Simulation summary

With r2SCAN+rVV10, we obtain for Ba2CoZnN (P4/mmm, no. 123) a cell volume per atom of 23 Å³ per atom.

Calculations on Ga2Se2Te (I41md, no. 109) (-1.5% biaxial strain in the (001) plane) with GW (G0W0 from HSE06) yield a theoretical lowest direct bandgap of 3.134 eV.

With PET-OMat-S (machine-learned potential), we obtain for Fe2InSe2 (I4/mmm, no. 139) a bulk modulus of 22 GPa.

With PET-OMat-S (machine-learned potential), we obtain for Ag2ZnSnS4 (P-42m, no. 111) (P-42m order with 33% unlike pairs) a highest phonon frequency at q = 0 for the cell used in the calculation of 340.1 1/cm and a total energy with respect to the P-42c-ordered phase of 165.6 meV per atom.

In the lab, C16H22Br6F2N2Sn (P-1) shows an optical gap of 2.58 eV. Calculations on C16H22Br6F2N2Sn (P-1) with HSE06+D3(BJ) yield a theoretical E_gap of 3.3 eV.

Calculations on Y4CGa2 (I4/mmm) (on the lattice of Y4CSn2) with DFT (r2SCAN) yield an average nearest-neighbor distance ⟨d_NN⟩ of 2.678 Å and an average of the 9 shortest interatomic distances from the Ga site of 3.299 Å.

Calculations on C12H16HgN2S8 (C2/m) with HSE06+D3(BJ) yield a theoretical lowest direct bandgap of 2.253 eV.

With BEEF-vdW, we obtain for Pt5NiSnSi2 (I-4m2, no. 119) a DOS within ~0.2 eV of E_F of 0.339 states/eV per atom.

Calculations on La3Cu3Sb4 (I-43d, no. 220) (at 6 GPa) with BLYP+D3(BJ) yield a theoretical lowest direct bandgap of 0.405 eV.

With DFT-PBEsol, we obtain for Co4CuSe8 (F-43m, no. 216) a cell volume per atom of 18 Å³ per atom.

With hybrid DFT (HSE06), we obtain for PbGe14Si (P3m1, no. 156) a theoretical E_gap of 0.0 eV.

With DFT (r2SCAN), we obtain for Pd5Cu3 (P63/mcm, no. 193) a cell volume per atom of 14 Å³ per atom.

Calculations on CrC2 (P6/mmm, no. 191) with DFT-PBEsol (remark: not the ground state) yield a cell volume per atom of 8 Å³ per atom.

Calculations on CaCu2Al (R-3m) with PBEsol+D3(BJ) yield a cell volume per atom of 18 Å³ per atom.

With rVV10, we obtain for C10H24N2NiO6 (C2, no. 5) (at 4 GPa) a largest on-site spin moment of 1.586 Bohr magnetons.

Calculations on TiTaIrRu5 (Pmm2, no. 25) with DFT-PBEsol yield a Debye temperature from elastic constants of 436.0 K.

Calculations on ordered Mg2Zn0.5Hg0.5As2 (P3m1, no. 156) with DFT-PBEsol yield a cell volume per atom of 21 Å³ per atom.

Calculations on LuCuSSe (C2/m) with PET-OMAD-S (machine-learned potential) yield a cell volume per atom of 20 Å³ per atom.

With DFT (r2SCAN), we obtain for HfTa2VC3 (R3m, no. 160) a mass per unit volume of 12.27 g/cm^3, an average nearest-neighbor distance ⟨d_NN⟩ of 2.171 Å, a cell parameter a of 3.131 Å, a cell parameter along the c axis of 30.01 Å and an average of the 3 shortest interatomic distances from the Hf site of 2.203 Å.

Calculations on NiCoAl4 (P3m1, no. 156) with DFT-PBEsol yield a spin polarization around the Fermi energy of -8.82 % and a largest on-site spin moment of 0.586 Bohr magnetons.

In experiments on UPtGa5 (P4/mmm), the band gap is 0 eV (a metal, no gap). Calculations on UPtGa5 (P4/mmm, no. 123) with hybrid DFT (HSE06) (remark: not the ground state) yield a theoretical E_gap of 0.0 eV.

With DFT (r2SCAN), we obtain for NbMoO5 (Pmma, no. 51) (on the lattice of IrMoO5) an average nearest-neighbor distance ⟨d_NN⟩ of 1.877 Å and an average of the 6 shortest interatomic distances from the Nb site of 1.936 Å.

With hybrid DFT (HSE06), we obtain for ordered NaIn0.5Al0.5Se2 (I-4, no. 82) a heat of formation of -1.1 eV/atom.

Calculations on Nb4Cd3 (I4/mmm) with PET-OMat-S (machine-learned potential) yield a cell volume per atom of 20 Å³ per atom.